- NbTaB2 (Pmc2_1): HISS density of states within about 0.2 eV of the Fermi level 0.155 states/eV per atom
- Th2NAsO (P3m1), +1.5% biaxial strain in the (0001) plane: PBEsol volume 19.7 Å³ per atom
- Tl2AgBiCl6 (Fm-3m): PBE0@PBE calculated band gap 3.47 eV
- MgZnPtO4 (Imma): PBEsol elastic Debye temperature 427.6 K
- Sr2CaO2ClBr (I4mm): PBEsol+D3 volume 20.3 Å³ per atom
- Sc2RuZn2 (I4/mmm): PBEsol+DMFT largest lasting moment of a d shell in the paramagnet 0.072 μB, largest instantaneous moment of a d shell 1.437 μB, mass enhancement of the quasiparticles 1.031
- TeSe2 (C2), -3% [010] uniaxial strain: TASK (remark: doubtful: the cell may not be fully relaxed) calculated band gap 1.38 eV
- Ta4NbW (Amm2): WC density of states within about 0.4 eV of the Fermi level 1.145 states/eV per atom
- strontium aluminum niobate (Fm-3m): PBEsol static permittivity 28.1 [measured: static permittivity 18.7 (polycrystal, 90 K, capacitance bridge)]
- BaHgZn2Ga (Imm2), at a pressure of 2 GPa: LDA density of states within about 0.2 eV of the Fermi level 0.572 states/eV per atom
- Ta2VSiC4 (P3m1), fixed Ta2NbSiC4 cell: MACE-MPA-0 (machine-learned potential) lowest optical phonon at the zone centre (negative if imaginary) 46.82 cm⁻¹
- Sn3As4 (P-43m): r²SCAN energy of formation -0.07 eV per atom
- Mg3Hg2Se3Te2 (Cm): r²SCAN (remark: doubtful) mean electronic relative permittivity 6.706, long-wavelength refractive index (mean over directions) 2.590
- VRhSb (F-43m), at a pressure of 7.5 GPa: LDA density of states within about 0.2 eV of the Fermi level 0.854 states/eV per atom, mean Fermi velocity 1.830 10⁵ m/s, spin polarisation near the Fermi level 95.68 %, largest spin moment on one atom 0.995 μB
- In4SbP3 (P-43m): r²SCAN density 5.006 g/cm³, mean distance to the nearest neighbour 2.610 Å, lattice constant a 6.069 Å, mean distance from P to its 4 nearest neighbours 2.590 Å, mean distance from Sb to its 4 nearest neighbours 2.751 Å
- FeCo2Zn (Fm-3m): vdW-DF-cx net moment 1.18 μB per atom
- Al4AsSb3 (P-4m2), +2% uniaxial strain along [100]: PBEsol calculated band gap 0.72 eV
- NbPt3 (P63/mmc), on the lattice of NbIr3: HSE06 calculated band gap 0.00 eV
- chalcopyrite silver gallium disulfide, +0.75% [001] uniaxial strain: PBEsol volume 21.0 Å³ per atom [measured: unstrained AgGaS2 (I-42d): volume 21.30 Å³/atom (diffraction)]
- Lu3BiSb2O6 (C2/m): SevenNet-0 (machine-learned potential) energy of formation -2.41 eV per atom
- Ru2AuAl3 (P4/mmm), fixed Ru2CuAl3 cell: rMS-RPBEl calculated band gap 0.00 eV
- Heusler NbRu2Ga (Fm-3m): LDA density of states within about 0.4 eV of the Fermi level 0.138 states/eV per atom
- ZrTiSe4 (P2/m), -3% [010] uniaxial strain: rVV10 (remark: without LO-TO splitting) top optical phonon 272 cm⁻¹
- CaAgZn2 (R-3m): PBEsol bulk modulus 47 GPa
- Mo3S5Se (R3): r²SCAN+rVV10 energy of formation -0.83 eV per atom
- Na2PdS2 (Immm): r²SCAN (remark: without LO-TO splitting) top optical phonon 328 cm⁻¹
- BiGaTe3 (Cmc2_1): LDA (remark: doubtful: it includes the strain energy of another functional's geometry) energy of formation -0.19 eV per atom
- Rb2PbZnF6 (Fm-3m): PBEsol (remark: without LO-TO splitting) top optical phonon 479 cm⁻¹
- Cd4Hg2S3TeSe2 (Cm), (001) plane strained biaxially by -1.2%: HISS volume 27.4 Å³ per atom
- LaSi2Ge3 (Imm2): PBEsol calculated band gap 0.00 eV
- InAlP2 (P3m1), -2.25% [0001] uniaxial strain: r²SCAN mean transverse strain 0.487 %
- chalcopyrite AgTlSe2, (100) plane strained biaxially by -2.25%: SCAN calculated band gap 0.00 eV [measured: unstrained AgTlSe2 (phase not stated): band gap 0.7 eV]